DFT results

scheelite-type strontium molybdate / rev-vdW-DF2 / volume 14.7 Å³/atom; vs experimental value: volume = 14.71 Å³/atom (diffraction)